the (001) Ba2Pt2Zn surface [Immm, No. 71] was studied in DFT-PBE, where its surface energy equals 0.39 J/m².

Within DFT (r2SCAN), KGe2N3 [Cmc2_1, No. 36] is found to have a density of 4.80 g/cm³, an energy above competing phases of -69 meV/atom and a cohesive energy of 4.09 eV/atom.

TlBiO2(NO3)2 [P2/c] was studied in hybrid DFT (HSE06), where its calculated band gap equals 2.75 eV.

SrNi2 [Fd-3m, No. 227] was studied in DFT (r2SCAN), where its density equals 6.85 g/cm³, its cohesive energy equals 3.60 eV/atom and its states at Fermi level equals 0.83 per eV per atom.

Li on Mg's site in Mg8Os3SiH18 [Cmmm] was studied in the study of a defect (r²SCAN, against HSE06's band edges, with one trapped carrier's self-interaction removed), where its defect's formation energy in mid-gap, under the growth that favours it equals 0.40 eV.

The (111) surface of CsPt2 [Cmmm] was studied in DFT-PBE, where its work function equals 1.99 eV.

Hydrogen in an interstitial position (H_i) in InGaS3 [Cc, No. 9] was studied in the study of a defect (r²SCAN, against HSE06's band edges), where its defect's formation energy in mid-gap, under the growth that favours it equals 0.87 eV.

Within DFT-PBE, MoC/HfO2 (1.8 nm)/SiO2 (0.4 nm) with 3 N in the oxygen plane and 4 Re in the contact plane is found to have a work of separation of 5.80 J/m².

CuAu-ordered copper aluminum disulfide was studied in HSE06+D3, where its energy above competing phases equals 14 meV/atom.

C15 ThIr2 was studied in DFT-PBE, where its volume equals 19.1 Å³ per atom. Experimentally, ThIr2 (Fd-3m) has a volume of 18.60 Å³/atom (diffraction).

Within DFT (r2SCAN), Pd2In3Sn [P-4m2, No. 115] is found to have a net magnetic moment of 0.00 μB per atom.

AcSBr [Pbca] was studied in r²SCAN+rVV10, where its density equals 5.84 g/cm³, its energy above competing phases equals 2 meV/atom and its cohesive energy equals 5.29 eV/atom.

WS2–50% WSe2 solid solution with 10^19.6 cm⁻³ Nb doping, grown at 475 °C (anion share 0.7) was studied in VASP (PBEsol with hybrid band edges) (remark: in holes, at the solubility limit), where its log10 of the doping limit per cm³ equals 19.40.

Within DFT-PBE, the (103) Ti2Rh surface [I4/mmm, No. 139] is found to have a work function of 4.28 eV.

Within DFT (r2SCAN), Li2PbZrF8 [I-4] is found to have an electronic permittivity by r2SCAN of 2.57.

Within drift-diffusion with the PBEsol/HSE06 barrier, TiC/HfO2 (2.1 nm)/SiO2 (0.7 nm) gate stack with 3 C in the oxygen plane and 3 Hf plus 1 Ta in the contact plane is found to have a threshold voltage of 0.394 V and a channel charge of 4.23 10¹²/cm².

Within DD-RSH-CAM, Na5(N3)Cl4 [C2/m, No. 12] is found to have a calculated excess of the least direct gap over the band gap by DD-RSH-CAM of 0.46 eV.

Within DFT (r2SCAN), NiPtBi2 [Pmma, No. 51] is found to have a volume of 21.2 Å³ per atom.

Within band alignment in G0W0 (on r²SCAN's bands), the (0001) PbBiReO7 surface [R-3, No. 148] is found to have an ionisation energy by G0W0 of 9.59 eV and an electron affinity by G0W0 at the most stable face of 6.67 eV.

Within HSE06, with the vacuum from r²SCAN+rVV10, the (10-10) surface of NaSrAs [P-62m] is found to have an ionisation energy by HSE06 of 2.93 eV and an electron affinity by HSE06 of 1.33 eV.

the (100) SrAuPb surface [F-43m, No. 216] was studied in DFT (r2SCAN), where its work function equals 3.62 eV.

Within DFT (r2SCAN), the (212) RhPtGe surface [Pnma, No. 62] is found to have a surface energy of 1.71 J/m².

Within DFT (r2SCAN), LaGd2Al4 [Immm, No. 71] is found to have a density of 5.20 g/cm³, an energy above competing phases of 58 meV/atom, a cohesive energy of 4.22 eV/atom and a states at Fermi level of 0.67 per eV per atom.

Within VASP (PBEsol), mercury-doped GaAs with a dopant concentration of 10^15.5 cm⁻³, grown at 550 °C and anion share 0.42 (remark: in holes, at the solubility limit) is found to have a log10 of the doping limit per cm³ of 17.00.